Computed values

Compound & Symmetry & System & Method & Remark & Result & expt. \\
\hline
delta-TiH$_{2}$ (110) & Fm$\bar{3}$m & 9.3 Å film & r²SCAN & - & density of states within about 0.2 eV of the Fermi level 0.528 states/eV per atom & - \\
C49 TiSi$_{2}$ (001) & - & 9.0 Å film & rVV10 & doubtful: it includes the strain energy of another functional's geometry & surface energy 1.7 J/m2 & - \\
delafossite CuLaO$_{2}$ & - & - & PBEsol & - & volume 18 Å³/atom & volume 18.10 Å³/atom (diffraction) \\
Al$_{5}$Co$_{4}$Nb$_{3}$ & Pm & - & PBEsol & - & mean distance from Nb to its 12 nearest neighbours 2.689 Å & - \\
Cs2SeBr6 & Fm-3m & (111) surface, 18.5 Å film & HSE06@PBE & - & computed band gap 2.8 eV & - \\
LuCsS$_{2}$ (11$\bar{2}$0) & R$\bar{3}$m & 6.0 Å film & MACE-MPA-0 (machine-learned potential) & - & surface energy 0.6 J/m2 & - \\
211 MAX phase AlNb$_{2}$C & - & - & PBE & - & energy of formation -0.6 eV/atom & - \\
AgCu & P3m1 & (11-20) surface, 8.2 Å film & r²SCAN & - & density of states within about 0.2 eV of the Fermi level 0.272 states/eV per atom & - \\
PdAuSn8 & C2 & Sb substituting for Sn (site 2 of 2), 1 in 24 & PBE & - & density of states within about 0.4 eV of the Fermi level 0.401 states/eV per atom & - \\
FeGe$_{2}$TaO$_{6}$ & Fm$\bar{3}$m & - & RPBE & doubtful & density of states within about 0.4 eV of the Fermi level 0.296 states/eV per atom; spin polarisation near the Fermi level -95.11 % & - \\
TiMnO$_{3}$-I & - & iron substitutional on titanium (FeTi), 1 in 8 & PBEsol & - & substitution energy 5.3 eV & - \\
rutile VO$_{2}$ (100) & P4$_{2}$/mnm & 11.3 Å film & PBEsol & - & mean distance to the nearest neighbour 1.842 Å; distance between the film's outermost nuclei 11.03 Å; shortest distance between two atoms 1.742 Å & - \\
bcc Fe & Im-3m & (111) surface, 7.2 Å film & PBEsol & - & largest spin moment on one atom 2.762 μB & - \\
Mg$_{2}$GeSiN$_{4}$ & Pc & gallium substitutional on silicon (GaSi), 1 in 4 & PBE & - & net spin moment of the cell 0.999 μB; largest spin moment on one atom 0.133 μB & - \\
GaAlSb2 & R3m & (11-20) surface, 6.5 Å film & PBE & - & work function 4.7 eV & - \\
zinc-blende SiGe & - & - & GFN1-xTB (tight binding) & - & volume 23 Å³/atom & - \\
ReMoS$_{4}$ & Cm & ultrathin sheet, 1 layer & LDA & - & cleavage energy 0.4 J/m2 & - \\
FeB-type HfSi (010) & - & 3.8 Å film & rev-vdW-DF2 & doubtful: it includes the strain energy of another functional's geometry & surface energy 2.2 J/m2 & - \\
W$_{6}$NbTaSi$_{6}$Ge$_{2}$ & Fmm2 & - & PET-MAD-S 1.6 (machine-learned potential) & - & volume 15 Å³/atom & - \\
Sb$_{4}$S$_{3}$Te$_{3}$ & Cm & - & PBE+D3(BJ) & doubtful: the gap is so narrow that the bands may be inverted & hole mass (harmonic mean over directions) 0.151 m_e & - \\
h-Al$_{2}$Ti & - & - & PBEsol & - & energy of formation -0.4 eV/atom & - \\
In4TeSeS2 & Cm & two-dimensional (2D) nanosheet, 1 layer & HSE06@PBE & - & computed smallest direct gap 2.041 eV & - \\
CuInSe2 & P-4m2 & - & PET-MAD-S 1.6 (machine-learned potential) & - & elastic constant C44 30.23 GPa; Poisson's ratio (Hill average) 0.339; longitudinal speed of sound in a polycrystal 3.916 km/s; transverse speed of sound in a polycrystal 1.933 km/s; elastic Debye temperature 222.2 K & CuInSe2 (I-42d): Poisson's ratio 0.35 (polycrystal, 295 K, from pulse-echo speeds of sound); CuInSe2 (chalcopyrite, I-42d): Debye temperature 221.9 K; CuInSe2 (diamond-like, I-42d): longitudinal speed of sound 3.77 km/s (literature experiment), transverse speed of sound 2.1 km/s (literature experiment) \\
Al$_{3}$GaPAs$_{3}$ (010) & Cm & 8.0 Å film & SCAN & - & ionization energy 5.6 eV & - \\